Simulation summary

According to PBEsol, the Ca-Ti-In-Ga compound CaTi2InGa3 [Fmm2] has an atomic volume of 18.3 Å³/atom.
At the PBEsol level, AuCu2In4 [P-1] shows an atomic volume of 19.7 Å³/atom.
According to r2SCAN, Zn2NF (zinc nitride fluoride) [Fddd] has an atomic volume of 11.1 Å³/atom.
As measured, Nb3Au (Pm-3n) has a volume of 17.56 Å³/atom (diffraction). According to PET-OMAD-S (machine-learned potential), Nb3Au [P4/mmm] has an atomic volume of 17.4 Å³/atom.
According to MACE-MPA-0 (machine-learned potential), barium indium gallium oxide (BaInGaO4) [Imma] has an atomic volume of 15.5 Å³/atom.
At the PBEsol level, nickel gallium silicide (Ni2GaSi) [P4/mmm] shows an atomic volume of 11.4 Å³/atom.
According to r2SCAN+D3(BJ), Ga2In6TeSe7 [Cm] has an atomic volume of 29.2 Å³/atom.
According to r2SCAN, chromium palladium phosphide (CrPdP) [P-62m] has an atomic volume of 14.2 Å³/atom.
As measured, Bi2S3 (Pnma) has a volume of 25.36 Å³/atom (diffraction). According to rev-vdW-DF2, bismuthinite (Bi2S3) [Pnma] has an atomic volume of 25.0 Å³/atom.
According to rVV10, VS2 (vanadium disulfide) [R3m] has an atomic volume of 17.8 Å³/atom.
According to r2SCAN+D3(BJ)-ATM, yttrium gallium telluride (Y6GaTe5) [C2/m] has an atomic volume of 28.7 Å³/atom.
According to LDA, hafnium zirconium silicide (Hf2Zr4Si3) [Amm2] has an atomic volume of 18.6 Å³/atom.
At the r2SCAN level, the Al-Ta-Nb-W compound AlTaNbW5 [Pm] shows an atomic volume of 16.3 Å³/atom.
According to PBEsol, Hg2Zn2SSe3 [Cm] has an atomic volume of 24.6 Å³/atom.
At the PBEsol level, Nb4RuRhAl6 [P-3m1] shows an atomic volume of 15.2 Å³/atom.
According to PBEsol, Mg4TeSe3 [Pm-3m] has an atomic volume of 21.7 Å³/atom.
At the PBEsol level, YBaNO [Pca2_1] shows an atomic volume of 20.4 Å³/atom.
At the MEAM (force field) level, the Mn-Ni-Co compound Mn5NiCo4 [P4/mmm] shows an atomic volume of 11.4 Å³/atom.
At the PET-OMat-S (machine-learned potential) level, the Sc-Zr-Pd compound Sc3ZrPd2 [P4/mmm] shows an atomic volume of 20.0 Å³/atom.
According to LDA, yttrium indium sulfide (Y4InS3) [I4/mmm] has an atomic volume of 21.7 Å³/atom.
At the PET-OMAD-S (machine-learned potential) level, Hf4SiP [P4/mcc] shows an atomic volume of 17.8 Å³/atom.
Measurements on BaO2 (I4/mmm) find a volume of 16.33 Å³/atom (diffraction). At the r2SCAN+D3(BJ) level, tetragonal BaO2 [I4/mmm] shows an atomic volume of 16.4 Å³/atom.
According to r2SCAN, rhodium aluminum germanide (RhAl6Ge2) [P-62m] has an atomic volume of 16.4 Å³/atom.
According to SevenNet-l3i5 (machine-learned potential), YZr3 [P63/mmc] has an atomic volume of 25.6 Å³/atom.
At the LC-ωPBE level, Cd2Zn2Fr4SbAs3 [Imm2] shows an atomic volume of 34.2 Å³/atom.
At the SevenNet-l3i5 (machine-learned potential) level, rubidium magnesium tin telluride (Rb2MgSnTe4) [I-42m] shows an atomic volume of 37.9 Å³/atom.
According to r2SCAN, Sc3CAs [Cmcm] has an atomic volume of 17.3 Å³/atom.
According to r2SCAN+rVV10, the Hf-Ti-Ni compound HfTiNi [Pnma] has an atomic volume of 16.3 Å³/atom.
At the HSE06 level, Rb4K2AsBi [P3m1] shows an atomic volume of 46.1 Å³/atom.
When YVO4 (I41/amd) is measured, the volume is 13.28 Å³/atom (diffraction). At the MS1 level, wakefieldite (yttrium orthovanadate) shows an atomic volume of 13.5 Å³/atom.
According to EAM (force field), the Pd-Cu-Al compound PdCuAl2 [Fm-3m] has an atomic volume of 15.1 Å³/atom.
At the PBEsol level, the Ti-V-Ru compound TiV2Ru [F-43m] shows an atomic volume of 13.5 Å³/atom.